First-principles data

SiO2 [C2/m]; r²SCAN; calculated band gap: 6.84 eV [observed: SiO2 (amorphous, fused silica): band gap 8.9 eV]
InAs [P6$_3$/mmc]; r²SCAN; volume: 23.3 Å³ per atom [observed: InAs (F-43m): volume 27.79 Å³/atom (diffraction)]
LaZrP$_2$ [R-3m]; PET-OMat-S (machine-learned potential); volume: 22.3 Å³ per atom
Ti$_4$AuAsN$_2$ [P-6m2]; MACE-MPA-0 (machine-learned potential) (remark: without LO-TO splitting); highest zone-center phonon frequency: 500 cm⁻¹
Hf3NbO8 [P-4m2], -1.5% biaxial strain in the (001) plane; PET-OMat-S (machine-learned potential); volume: 10.9 Å³ per atom
Ni$_3$P$_2$ [P4/mbm], at 6 GPa; revTPSS; calculated band gap: 0.00 eV
ordered Hf$_{0.5}$Zr$_{0.25}$Ti$_{0.25}$O$_2$ [Pm], +2% uniaxial strain along [001]; r²SCAN; mean electron effective mass: 1.46 electron masses
Sn$_3$Cd$_4$S$_3$Se$_4$ [R3m], on the lattice of Sn3Ge4S3Se4; GGA-PBEsol; mean distance to the nearest neighbour: 2.802 Å; mean distance from the Cd site to its 6 nearest neighbours: 2.772 Å
TiRu$_2$Al [P4/mmm]; LAK (remark: doubtful: it includes the strain energy of another functional's geometry); formation energy: -0.86 eV per atom
InAsO$_4$ [P2$_1$/c]; GGA-PBEsol; volume: 10.9 Å³ per atom
CaSnO3 [R-3], +0.75% shear strain between [0001] and [1-100]; HSE; calculated band gap: 4.82 eV [observed: unstrained CaSnO3 (R-3): band gap 4.4 eV (powder, optical absorption)]
BeCdSnO$_4$ [I-4]; DD-RSH-CAM; calculated smallest direct gap: 4.572 eV
PdAgSn [P4mm], at 4 GPa; vdW-DF-cx; calculated band gap: 0.00 eV
Pd$_8$In$_2$SnPbSb$_4$ [Cmmm]; SevenNet-l3i5 (machine-learned potential); lowest optical phonon at the zone centre (negative if imaginary): -70.85 cm⁻¹
Sc2PtAl4Sn2 [I4/mmm]; GGA-PBEsol; density of states within about 0.2 eV of the Fermi level: 0.383 states/eV per atom
NiCuAl [Imma], at 1.5 GPa; HSEsol; volume: 12.0 Å³ per atom
C2H14F4O5SZr [P-1]; SevenNet-0+D3(BJ) (machine-learned potential); formation energy: -1.33 eV per atom
DyAuPb [F-43m]; MS-B86bl; volume: 26.5 Å³ per atom [observed: volume 25.38 Å³/atom (diffraction)]
TiGe$_3$ [Cmcm]; GGA-PBEsol; density of states within about 0.2 eV of the Fermi level: 0.379 states/eV per atom; shear modulus (Hill average): 67.59 GPa; Young's modulus (Hill average): 167.6 GPa; Poisson's ratio (Hill average): 0.240; longitudinal speed of sound in a polycrystal: 5.420 km/s; transverse speed of sound in a polycrystal: 3.171 km/s
BaSnO$_3$ [R-3], at 10 GPa; HSE (remark: doubtful); hole mass (harmonic mean over directions): 1.852 m_e
Ca$_2$Ir$_3$Si [R-3m]; HSEsol; calculated band gap: 0.00 eV
YPd$_2$Al [P6$_3$/mmc], +1% biaxial strain in the (0001) plane; HSE; volume: 19.0 Å³ per atom
Ta$_2$Mn$_2$FeAl [Cmcm]; r²SCAN; net magnetic moment: 0.59 μB per atom
V6NiBi2 [P-62m]; PET-OMat-S (machine-learned potential) (remark: without LO-TO splitting); highest zone-center phonon frequency: 295 cm⁻¹